Task: estimate the PBEsol result for an YNbO4(001) slab (P2/c, No. 13) (5.3 Å thick film).
Answer: electron affinity χ 3.2 eV

Measurements on SiO2 (amorphous) find an electron affinity of 0.9 eV (298 K).
Q: What does revPBE+D3(BJ) give for a β-cristobalite SiO2(110) slab (I-42d, No. 122) (8.9 Å thick film)?
A: The electron affinity χ is 4.3 eV.

Q: What does rev-vdW-DF2 give for a 2D sheet of SnSSe (P6_3mc, No. 186) (layer count 1) (remark: doubtful)?
A: The electron affinity χ is 5.7 eV.

Q: What does PBEsol give for a Bi2O2Se(101) slab (I4/mmm, No. 139) (7.4 Å thick film)?
A: The electron affinity χ is 3.1 eV.

Measurements on PbSe (Fm-3m) find an electron affinity of 4.2 eV.
Task: estimate the PBE result for a rock-salt PbSe(110) slab (8.8 Å thick film).
Answer: electron affinity χ 3.6 eV

Q: What does PBE give for a SrSnSe2(11-20) slab (R-3m, No. 166) (8.8 Å thick film)?
A: The electron affinity χ is 2.5 eV.

Task: estimate the HSE06@PBE result for a 2D sheet of tetragonal BiOI (3L).
Answer: electron affinity χ 4.5 eV

Q: What does r2SCAN give for a 2D sheet of As2S3?
A: The electron affinity χ is 3.7 eV.

Q: What does revTPSS give for the (11-20) surface of Ga5PAs4 (R3m) (6.0 Å film)?
A: The electron affinity χ is 4.9 eV.

As measured, the (10-10) surface of GaN (P63mc) has an electron affinity of 4.06 eV ((10-10) face, scanning tunnelling spectroscopy in vacuum).
Task: estimate the r2SCAN+rVV10 result for a hexagonal GaN(10-10) slab (8.3 Å thick film).
Answer: electron affinity χ 4.0 eV

Task: estimate the PBEsol result for a PbSbS2Br(100) slab (C2/m, No. 12) (20.5 Å thick film).
Answer: electron affinity χ 4.3 eV

Q: What does PBE+D3(BJ) give for a sheet of CdGeI4 (Pm) (1 layer)?
A: The electron affinity χ is 3.9 eV.